Computed values

With r2SCAN, we obtain for HfIn [P4/mmm] an average volume per atom of 21.3 Å³ per atom.

Measurements on LiBaSb (P63/mmc) find a volume of 31.22 Å³/atom (293 K, diffraction). Calculations on LiBaSb [P63/mmc] with r2SCAN+rVV10 yield an average volume per atom of 31.6 Å³ per atom.

Calculations on Ba2GdReO6 [Fm-3m] with r2SCAN yield an average volume per atom of 15.1 Å³ per atom.

With HSE06, we obtain for ordered In0.5Al0.5P [P-4m2] an average volume per atom of 22.9 Å³ per atom.

With r2SCAN, we obtain for La3RhSe2 [I4/mmm] an average volume per atom of 28.2 Å³ per atom.

Calculations on Ca4CdTl3 [I4/mmm] with r2SCAN yield an average volume per atom of 28.4 Å³ per atom.

With r2SCAN+rVV10, we obtain for Ga5As3Te2Se [Pmm2] an average volume per atom of 25.3 Å³ per atom.

Calculations on Nb3Te2 [I4/mmm] with vdW-DF-cx yield an average volume per atom of 21.9 Å³ per atom.